Computed values

Crystal & Symmetry & System & Functional & Remark & Result & experiment \\
\hline
wurtzite AlN & - & - & DFT (PBEsol) & without LO-TO splitting & top optical phonon 715 cm-1 & AlN (F-43m): highest zone-centre phonon 646 cm⁻¹ (film, infrared spectroscopic ellipsometry) \\
Li$_{2}$TaNbO$_{6}$ & P4/m & at 20 GPa & MACE-MPA-0 (machine-learned potential) & - & volume 10.5 Å³/atom & - \\
In3GaP4 & P-43m & - & DFT (PBEsol) & - & lowest optical phonon at the zone centre (negative if imaginary) 62.22 cm⁻¹ & - \\
MgCdSe$_{2}$ & R3m & - & DFT (r2SCAN) & - & calculated band gap 1.89 eV & - \\
TiCo & Pm$\bar{3}$m & - & DFT (r2SCAN) & not the ground state & elastic constant C12 104.0 GPa; elastic constant C44 89.60 GPa; largest spin moment on one atom 1.371 μB; Poisson's ratio (Hill average) 0.269; longitudinal speed of sound in a polycrystal 6.460 km/s; transverse speed of sound in a polycrystal 3.631 km/s & C12 129 GPa (rectangular parallelepiped resonance), C44 68 GPa (rectangular parallelepiped resonance) \\
ScGa$_{2}$AlO$_{6}$ & R3 & -2.4% uniaxial strain along [0001] & DFT (PBE) & - & mean electron mass 0.39 m_e & - \\
B-Ta$_{2}$O$_{5}$ & - & at 6 GPa & vdW-DF-cx & - & mean electron mass 1.31 m_e & - \\
W$_{2}$SSe$_{3}$ & P3m1 & +0.75% biaxial strain in the (0001) plane & PBE+D3(BJ) & - & lowest optical phonon at the zone centre (negative if imaginary) 26.79 cm⁻¹ & - \\